PET-OMAD-S (machine-learned potential) predicts that monoclinic Pb6S5Se (space group No. 12) (under 4 GPa pressure) has a mean atomic volume of 24.5 A^3/atom.

SCAN predicts that rhombohedral SrAl2ZrO6 (space group No. 155) has a mean atomic volume of 10.2 A^3/atom.

MACE-MPA-0 (machine-learned potential) gives hexagonal Ag3Cl2Br (space group No. 187) a mean atomic volume of 23.3 A^3/atom.

EAM (force field) gives PdCu3 (space group Pmmm) a mean atomic volume of 12.7 A^3/atom. As measured, PdCu3 (P4/mmm) has a volume of 12.50 Å³/atom (diffraction).

DFT-PBE gives hexagonal FeNiGe (space group No. 194) (+1.6% isotropic strain within the (11-20) plane) a mean atomic volume of 12.4 A^3/atom.

DFT-PBEsol predicts that trigonal PbGe2Se3 (space group No. 164) (+1.6% isotropic strain within the (0001) plane) has a mean atomic volume of 24.0 A^3/atom.

DFT-PBEsol gives monoclinic BaNi2GeAs (space group No. 12) (C2/m atomic arrangement with 56% mixed pairs) a mean atomic volume of 19.5 A^3/atom.

PET-MAD-S 1.6 (machine-learned potential) predicts that Y3CdAlS7 (space group P63) (-0.75% biaxial strain in the (0001) plane) has a mean atomic volume of 21.1 A^3/atom.

DFT-r2SCAN predicts that dyscrasite (Ag3Sb) (space group No. 25) (+1% isotropic strain within the (001) plane) has a mean atomic volume of 19.8 A^3/atom. Experiment gives unstrained Ag3Sb (Pmm2) a volume of 18.69 Å³/atom (diffraction).

DFT-PBEsol gives B2 YZn (space group No. 221) (-1% isotropic strain within the (111) plane) a mean atomic volume of 21.5 A^3/atom. In the lab, unstrained YZn (Pm-3m) shows a volume of 22.56 Å³/atom (diffraction).

PET-MAD-S 1.6 (machine-learned potential) predicts that R-Nb2O5 has a mean atomic volume of 14.0 A^3/atom. Experiment gives it a volume of 14.64 Å³/atom (diffraction).

DFT-r2SCAN gives orthorhombic Ag5PdSn2 (space group No. 25) a mean atomic volume of 18.3 A^3/atom.

SevenNet-0 (machine-learned potential) gives NaBaTiBiO6 (space group F-43m) a mean atomic volume of 13.9 A^3/atom.

DFT-PBEsol gives monoclinic KYHg2Cl8 (space group No. 8) a mean atomic volume of 33.3 A^3/atom.

DFT-PBE predicts that orthorhombic CaSbCl (space group No. 69) has a mean atomic volume of 28.0 A^3/atom.

PET-OMAD-S (machine-learned potential) gives hexagonal Au2AgIn (space group No. 187) (under 0.5 GPa pressure) a mean atomic volume of 21.0 A^3/atom.

DFT-PBEsol gives orthorhombic S (space group No. 51) a mean atomic volume of 18.4 A^3/atom. When S (Fddd) is measured, the volume is 25.76 Å³/atom (298 K, diffraction).

DFT-PBE gives tetragonal Cd2ZnTe3 (space group No. 119) a mean atomic volume of 33.6 A^3/atom.

DFT-r2SCAN predicts that orthorhombic CuAlSiO4 (space group No. 24) (under 3 GPa pressure) has a mean atomic volume of 10.6 A^3/atom.

DFT-PBEsol gives tetragonal PtMn (space group No. 123) (under uniaxial strain of +3% in the [001] direction) (remark: doubtful: the run may have ended in a false, metastable or unconverged electronic or spin state) a mean atomic volume of 14.0 A^3/atom. When unstrained PtMn (P4/mmm) is measured, the volume is 13.79 Å³/atom (diffraction).

PET-OMat-S+D3(BJ) (machine-learned potential) predicts that monoclinic Al8Se5S3 (space group No. 8) has a mean atomic volume of 23.4 A^3/atom.

MACE-MPA-0 (machine-learned potential) predicts that monoclinic MgZn5S6 (space group No. 8) has a mean atomic volume of 20.7 A^3/atom.

LAK gives beta-Si3N4 (relaxed from P63) a mean atomic volume of 10.4 A^3/atom. Experimentally, Si3N4 (P63/m) has a volume of 10.39 Å³/atom (200 K, diffraction).

PET-OMAD-S (machine-learned potential) predicts that monoclinic PtRuNi2Si4 (space group No. 6) (+0.8% isotropic strain within the (001) plane) has a mean atomic volume of 13.2 A^3/atom.

PET-OMat-S (machine-learned potential) gives orthorhombic NiGe a mean atomic volume of 13.6 A^3/atom. Experiment gives it a volume of 13.40 Å³/atom (diffraction).

PET-OMat-S (machine-learned potential) predicts that orthorhombic MnFeNi2 (space group No. 47) (+1% isotropic strain within the (100) plane) has a mean atomic volume of 11.9 A^3/atom.

AM05 predicts that rutile SnO2 has a mean atomic volume of 12.6 A^3/atom. As measured, it has a volume of 11.92 Å³/atom (diffraction).

PET-OMat-S (machine-learned potential) predicts that cubic Rh3O4 (space group No. 227) has a mean atomic volume of 12.0 A^3/atom.

PET-OMat-S (machine-learned potential) predicts that Si8C7Ge (space group Pm) (-1% biaxial strain in the (100) plane) has a mean atomic volume of 11.4 A^3/atom.

DFT-PBEsol gives KAs4O6I (space group P6/mmm) (+1% biaxial strain in the (0001) plane) a mean atomic volume of 18.8 A^3/atom. In the lab, unstrained KAs4O6I (P6/mmm) shows a volume of 18.45 Å³/atom (diffraction).

SevenNet-l3i5 (machine-learned potential) predicts that tetragonal BaMn2Bi2 (space group No. 139) (+1.2% isotropic strain within the (100) plane) has a mean atomic volume of 29.7 A^3/atom.

CHGNet 0.3.0+D3(BJ) (machine-learned potential) gives trigonal Cu2InScO4 (space group No. 162) a mean atomic volume of 13.2 A^3/atom.